DFT results

Task: estimate the DFT-PBEsol result for a neutral vacant N site (Va(N)) (next to 1 In, 1 Sc and 4 Y) in InScY2N4 (#65) (32-atom host supercell, chemical potentials taken from the elemental phases).
Answer: formation enthalpy 2.98 eV

Q: What does rMS-RPBEl give for Ir3Co5Ni2 (P3m1) (remark: doubtful: it includes the strain energy of another functional's geometry)?
A: The E_form is 0.07 eV/atom.

Task: estimate the SCAN+rVV10 result for the (010) surface of Pb3TeO4I2 (Amm2) (11.4 Å film) (remark: doubtful: it includes the strain energy of another functional's geometry).
Answer: γ_surf 0.59 J m⁻²

Q: What does DFT-HSE06 give for Hf2Sr3BaSe8 (#6) (remark: doubtful: the cell and its end members may not have kept one structure)?
A: The enthalpy of mixing ΔH_mix from the P21/m end members Ba2HfSe4 and Sr2HfSe4 is 10.41 meV per atom.

Q: What does DFT-HSE06 give for neutral C in an interstitial position (C(i)) in Ni2HfSi3 (#12) (48-atom host supercell, chemical potentials taken from the elemental phases) (remark: doubtful: it includes the strain energy of another functional's geometry)?
A: The formation enthalpy is 2.23 eV.

Task: estimate the SevenNet-l3i5 (machine-learned potential) result for Sc2S (#129).
Answer: average volume per atom 20.2 A^3/atom

Q: What does DFT-r2SCAN give for PdNa2H4 (#139)?
A: The E_form is -0.32 eV/atom.

Q: What does DFT-PBEsol give for the (11-20) surface of Ti6NO2 (P-31m) (5.1 Å film)?
A: The work function Φ is 3.48 eV.

Q: What does DFT-PBEsol give for Be at a substitutional site (Be(B)) (6-fold site) in alpha-B (Be doping level: 2.08%) (remark: doubtful: the moment doesn't fit the electron count, so bands are partly filled on this k-mesh)?
A: The net spin magnetic moment per cell is 0.852 μB and the largest atomic spin magnetic moment is 0.088 μB.

Task: estimate the DFT-r2SCAN result for a (0001)-oriented film of AuCo2Sc4 (ca. 14 Å thick, in the ordered crystal's own setting, outermost Sc sites occupied by Zr).
Answer: work function Φ 2.73 eV

Task: estimate the HISS+SOC result for the (11-20) surface of ScRbTe2 (#194) (film thickness 8.5 Å).
Answer: ionization potential 4.89 eV

Q: What does DFT-r2SCAN give for Pt on the Si site (Pt(Si)) in B27 TiSi (1/16 substitution)?
A: The substitutional energy is 0.34 eV.

Task: estimate the DFT-HSE06 result for the (11-20) surface of InAuPdLa (#160) (film thickness 9.4 Å).
Answer: computed band-gap energy 0.00 eV

Q: What does DFT-r2SCAN give for the (001) surface of Ni6Pt2Fe (#12) (film thickness 7.2 Å)?
A: The ⟨d_NN⟩ is 2.447 Å, the film thickness (nucleus to nucleus) is 6.141 Å and the minimum distance between any two atoms is 2.428 Å.

Q: What does HSE03 give for BaCaPt2Ga2 (P-3m1)?
A: The electronic density of states near the Fermi level (within about 0.4 eV) is 0.519 states/eV per atom.

When TiSi2 (ε) is measured, the band gap is 0 eV (metallic, no gap).
Q: What does DFT-PBEsol give for C40 TiSi2 (#180)?
A: The computed band-gap energy is 0.00 eV.

Task: estimate the HISS result for USi3 (#221).
Answer: electronic density of states near the Fermi level (within about 0.4 eV) 0.491 states/eV per atom

Task: estimate the r2SCAN+rVV10 result for Hg on the Ga site (Hg(Ga)) (site 2 of 3) in AlGaO3 (#8) (1/9 substitution).
Answer: net spin magnetic moment per cell 1 μB and largest atomic spin magnetic moment 0.228 μB

Q: What does r2SCAN+rVV10 give for a 2D slab of Sn2Ge2S3Se5 (#6) (layer count 3) (remark: doubtful)?
A: The ionization potential is 6.37 eV.

Experimentally, GaS (3-layer polytype, R-3m) has a band gap of 2.55 eV (film, room-temperature photoluminescence).
Task: estimate the DD-r2SCANH result for Be on the S site (Be(S)) in GaS (#166) (1/14 substitution).
Answer: computed width of the largest electronic gap close to E_F 2.138 eV and computed energy of the lowest unoccupied state relative to the highest occupied state 2.138 eV

Q: What does DFT-r2SCAN give for Ge3Sn2Pb3 (#42) (remark: doubtful: the cell and its end members may not have kept one structure)?
A: The enthalpy of mixing ΔH_mix from the Fmm2 end members Ge3Sn5 and Ge3Pb5 is 18.64 meV per atom.

Q: What does DFT-PBEsol give for Ta substituting for Ba in trigonal BaSi2 (P-3m1) (5.56% Ta)?
A: The electronic density of states near the Fermi level (within about 0.4 eV) is 0.406 states/eV per atom.

Q: What does DFT-PBEsol give for As on the O site (As(O)) in a sheet of GeO (As doping level: 25%) (remark: doubtful)?
A: The work function Φ is 3.99 eV.

Task: estimate the DFT-PBEsol result for Sn substituting for Cu in Cu2Al3 (P-3m1) (1 in 12) (remark: doubtful).
Answer: substitutional energy 2.61 eV

Q: What does DFT-r2SCAN give for CoIrTiGe (#119)?
A: The unit-cell parameter a is 3.873 Å, the lattice parameter c is 7.090 Å, the density ρ is 11.61 g/cc, the ⟨d_NN⟩ is 2.625 Å and the minimum distance between any two atoms is 2.625 Å.

Task: estimate the DFT-PBEsol result for NbZr2CN2 (#164).
Answer: E_form -1.37 eV/atom

Q: What does OFR2 give for Hf on the Zr site (Hf(Zr)) in Al5Ni2Zr (#12) (1/4 substitution) (remark: doubtful)?
A: The electronic density of states near the Fermi level (within about 0.4 eV) is 0.303 states/eV per atom.

Q: What does DFT-r2SCAN give for a neutral vacant Pb site (Va(Pb)) (site 1 of 4) in SnPb7S8 (#123) (simulation box of 32 atoms) (remark: doubtful: a reported test of magnetic order or of stability may not show what is said of it)?
A: The average displacement of first-nearest-neighbor atoms away from the defect site is 0.058 Å and the largest atomic shift in the host crystal is 0.122 Å.

Q: What does r2SCAN-L give for the (10-10) surface of Cu2Pd3Mg (#164) (film thickness 14.7 Å)?
A: The electronic density of states near the Fermi level (within about 0.2 eV) is 0.261 states/eV per atom.

Task: estimate the DFT-r2SCAN result for Cd on the In site (Cd(In)) (site 2 of 2) in In3ScY2Se6 (#12) (1/12 substitution).
Answer: unit-cell parameter a 7.042 Å, unit cell dimension b 12.19 Å, lattice parameter c 8.001 Å, average distance from the impurity site to the 6 nearest atoms 3.215 Å and change in cell volume per atom -0.670 %

Q: What does PET-OMat-S (machine-learned potential) give for GaPd2LaGe (#129)?
A: The K_0 is 101 GPa.

Task: estimate the DFT-r2SCAN result for a neutral vacant Ge site (Va(Ge)) in CuMn2Ge (#123) (simulation box of 32 atoms) (remark: doubtful).
Answer: net spin magnetic moment per cell 57.73 μB